NiSb in Cmcm / DFT-PBEsol / density: 8.889 g/cm³ / mean distance to the nearest neighbour: 2.565 Å / lattice constant a: 3.921 Å / lattice constant b: 6.779 Å / lattice constant c: 5.074 Å / mean distance from the Ni site to its 8 nearest neighbours: 2.579 Å [experiment: NiSb (hexagonal, P63/mmc): density 8.74 g/cm³ (298 K)]
GeTiO₄ in P2₁ / DFT (LDA) (remark: doubtful) / density: 3.152 g/cm³ / lattice constant a: 5.502 Å / lattice constant b: 4.895 Å / lattice constant c: 7.218 Å
Nb₅P₆ in P6₃/mcm / DFT-PBE / density: 5.783 g/cm³ / mean distance to the nearest neighbour: 2.508 Å / lattice constant a: 6.079 Å / lattice constant c: 11.67 Å / mean distance from the P site to its 5 nearest neighbours: 2.526 Å
antifluorite ReK₂Cl₆ in Fm3̄m / DFT-PBE (remark: not the ground state) / density: 3.106 g/cm³ / mean distance to the nearest neighbour: 2.638 Å / lattice constant a: 10.07 Å / mean distance from the Cl site to its first shell of neighbours: 2.374 Å [experiment: density 3.34 g/cm³, a = 9.861 Å (K2PtCl6 type)]
Zn₂Th in P6/mmm / DFT (r2SCAN) / density: 9.374 g/cm³ / mean distance to the nearest neighbour: 2.800 Å / lattice constant a: 4.521 Å / lattice constant c: 3.631 Å / mean distance from the Zn site to its 3 nearest neighbours: 2.610 Å [experiment: a = 4.497, c = 3.718 Å (X-ray diffraction)]
TaVMo2Se8 in P-6m2 / PBE+D3(BJ) / density: 7.292 g/cm³ / mean distance to the nearest neighbour: 2.533 Å / lattice constant a: 3.322 Å / lattice constant c: 25.16 Å / mean distance from the V site to its 6 nearest neighbours: 2.487 Å
hcp Ru in P63/mmc / DFT-PBE / density: 12.20 g/cm³ / mean distance to the nearest neighbour: 2.658 Å / lattice constant a: 2.722 Å / lattice constant c: 4.287 Å / mean distance from the Ru site to its 12 nearest neighbours: 2.690 Å [experiment: density 12370 kg/m³ (293 K), a = 2.699, c = 4.273 Å (hcp)]
rocksalt PbTe / DFT-PBEsol / density: 8.341 g/cm³ / mean distance to the nearest neighbour: 3.218 Å / lattice constant a: 6.436 Å / mean distance from the Te site to its 6 nearest neighbours: 3.218 Å [experiment: density 8.2459 g/cm³ (cubic), a = 6.454 Å (fcc, 298 K)]
GaSi₂ in P3̄m1 / DFT-PBEsol / density: 4.494 g/cm³ / mean distance to the nearest neighbour: 2.725 Å / lattice constant a: 2.726 Å / lattice constant c: 7.230 Å / mean distance from the Si site to its 12 nearest neighbours: 2.783 Å
Ni₃FeS₈ in R3̄ / DFT-PBEsol / density: 4.947 g/cm³ / mean distance to the nearest neighbour: 2.177 Å / lattice constant a: 7.738 Å / lattice constant c: 9.484 Å / mean distance from the Ni site to its 6 nearest neighbours: 2.313 Å
GaRbSiO₄ in P6₃ / DFT-PBE / density: 3.643 g/cm³ / mean distance to the nearest neighbour: 1.873 Å / lattice constant a: 5.359 Å / lattice constant c: 9.065 Å / mean distance from the Ga site to its 4 nearest neighbours: 1.847 Å
InTlTeSe in Ima2 / DFT (r2SCAN) / density: 6.903 g/cm³ / mean distance to the nearest neighbour: 2.905 Å / lattice constant a: 7.070 Å / lattice constant b: 8.472 Å / lattice constant c: 8.446 Å / mean distance from the Tl site to its 4 nearest neighbours: 3.550 Å